Simulation summary

According to r2SCAN meta-GGA, K2SnHfSe4 [Imma] has a volume of 27.9 Å³/atom.

According to SevenNet-l3i5 (machine-learned potential), In5GaP5As [Pmm2] has a volume of 25.9 Å³/atom.

According to SG4, theta-tantalum mononitride [P-6m2] has a volume of 10.6 Å³/atom. In the lab, it shows a volume of 10.78 Å³/atom (diffraction).

According to GGA-PBEsol, SrPdAgAsSb [P4/nmm] has a volume of 22.4 Å³/atom.